{"compound": "ZnCd7SeTe7", "space_group": "Pmm2", "method": "DFT (r2SCAN)", "volume [Å³ per atom]": 33.5}
{"compound": "Fe2Co3Pd3", "space_group": "P-1", "method": "EAM (force field)", "volume [Å³ per atom]": 12.7}
{"compound": "YInS3", "space_group": "Cm", "method": "rev-vdW-DF2", "volume [Å³ per atom]": 25.3}
{"compound": "BiSb3Se4Cl4", "space_group": "#8", "method": "DFT (LDA)", "volume [Å³ per atom]": 26.9}
{"compound": "AgAu2VSe4", "space_group": "#111", "method": "SevenNet-l3i5 (machine-learned potential)", "volume [Å³ per atom]": 31.0}
{"compound": "ZrBi", "space_group": "#129", "method": "PET-OMAD-S (machine-learned potential)", "volume [Å³ per atom]": 24.4, "observed": "ZrBi (Cmcm): volume = 24.80 Å³/atom (293 K, diffraction)"}
{"compound": "MgCdZnS3", "space_group": "#44", "method": "PET-OMat-S+D3(BJ) (machine-learned potential)", "volume [Å³ per atom]": 22.2}
{"compound": "Zr2Pt2AlBi", "space_group": "#122", "method": "PET-MAD-S 1.6 (machine-learned potential)", "volume [Å³ per atom]": 21.5}
{"compound": "Ta7Cr6", "space_group": "#166", "method": "DFT-PBEsol", "volume [Å³ per atom]": 14.9}
{"compound": "Ta2Co3", "space_group": "#43", "method": "EAM (force field)", "remark": "doubtful: it relaxed to a cell whose proportions differ from the given one's by over 8%", "volume [Å³ per atom]": 13.4}
{"compound": "V3Co4Ga", "space_group": "#69", "method": "DFT-PBEsol", "remark": "doubtful: it relaxed to a cell whose proportions differ from the given one's by over 8%", "volume [Å³ per atom]": 11.6}
{"compound": "Ti2TaSb", "space_group": "P4/mmm", "method": "DFT (r2SCAN)", "volume [Å³ per atom]": 18.0}
{"compound": "Al3In3PAs5", "space_group": "#1", "method": "DFT (r2SCAN)", "volume [Å³ per atom]": 25.0}
{"compound": "Co2In3", "space_group": "#164", "method": "PET-OMat-S (machine-learned potential)", "volume [Å³ per atom]": 17.9}
{"compound": "Sn5PbO8", "space_group": "#2", "method": "rev-vdW-DF2", "volume [Å³ per atom]": 17.4}
{"compound": "Cs2Sr4BiSbO10", "space_group": "C2/m", "method": "WC", "volume [Å³ per atom]": 17.1}
{"compound": "InGaNb2O8", "space_group": "#3", "method": "DFT-PBEsol", "volume [Å³ per atom]": 11.3}
{"compound": "Ru3Co3Ni2", "space_group": "#25", "method": "DFT-PBEsol", "volume [Å³ per atom]": 11.6}
{"compound": "Ca4SnGeTe6", "space_group": "#12", "method": "PBE0", "volume [Å³ per atom]": 31.6}
{"compound": "Hf3NbCo2", "space_group": "#123", "method": "DFT-PBEsol", "volume [Å³ per atom]": 16.4}
{"compound": "WZ AlAs", "method": "DFT-PBEsol", "volume [Å³ per atom]": 22.9, "observed": "AlAs (F-43m): volume = 22.67 Å³/atom (diffraction)"}
{"compound": "Ta2Ru3", "space_group": "I4/mmm", "method": "PET-MAD-S 1.6 (machine-learned potential)", "volume [Å³ per atom]": 15.7}
{"compound": "Re3CdGe2", "space_group": "#191", "method": "MACE-MPA-0 (machine-learned potential)", "volume [Å³ per atom]": 18.2}
{"compound": "Ga2PAs", "space_group": "#29", "method": "hybrid DFT (HSE06)", "volume [Å³ per atom]": 19.9}